Computed values

## tetragonal Cu6TaVTe8 in No. 115
r2SCAN meta-GGA results
cell length a: 8.394 angstrom
c-axis length: 5.934 angstrom
mass density: 6.489 g/cm³
average nearest-neighbor distance: 2.579 angstrom

## tetragonal LuCoGa5 in No. 123, uniaxially strained by +0.8% along [110]
r2SCAN meta-GGA results
cell length a: 4.158 angstrom
c-axis length: 6.661 angstrom
mass density: 8.400 g/cm³
average nearest-neighbor distance: 2.577 angstrom
shortest Ga–neighbor distance in the first coordination shell: 2.438 angstrom
maximum first-shell bond length around gallium: 2.955 angstrom
expt.: unstrained LuCoGa5 (HoCoGa5 type, P4/mmm): a = 4.146, c = 6.708 Å

## orthorhombic C6H6O7 in No. 19, at 0.5 gigapascals
r²SCAN+D3(BJ) results
cell length a: 6.174 angstrom
lattice constant b: 8.331 angstrom
c-axis length: 13.23 angstrom
mass density: 1.855 g/cm³
average nearest-neighbor distance: 1.128 angstrom
shortest O–neighbor distance in the first coordination shell: 0.985 angstrom
expt.: C6H6O7 (P212121): a = 6.266, b = 8.659, c = 13.504 Å (292 K, diffraction, on the paper's own axes)

## hexagonal NbTe in No. 194
r2SCAN meta-GGA results
cell length a: 4.541 angstrom
c-axis length: 5.275 angstrom
mass density: 7.773 g/cm³
average nearest-neighbor distance: 2.786 angstrom
shortest Nb–neighbor distance in the first coordination shell: 2.638 angstrom
maximum first-shell bond length around niobium: 2.935 angstrom